{"compound": "magnesium zinc arsenide (Mg2ZnAs2)", "space_group": "No. 156", "system": "Au_Mg defect (6-fold site), 1/12 substitution", "method": "WC", "calculated widest gap near the Fermi level [eV]": 0.442, "calculated gap between filled and empty levels [eV]": 0.000}
{"compound": "ordered Sn0.0625Ge0.1875Si0.75", "space_group": "No. 8", "system": "neutral Si_i defect, 48-site supercell, all Δμ = 0 relative to the elemental phases", "method": "r2SCAN", "defect formation energy [eV]": 3.11}
{"compound": "Mn-Au compound MnAu3", "system": "(100) thin film, thickness ≈ 8 Å, Ag substituted for the outermost Au", "method": "PBEsol+DMFT", "calculated band gap [eV]": 0.00}
{"compound": "L12 MnPt3", "space_group": "Pm-3m", "method": "HSE06", "net moment [μB per atom]": 1.25, "measured": "saturation moment per atom = 1.01 μB"}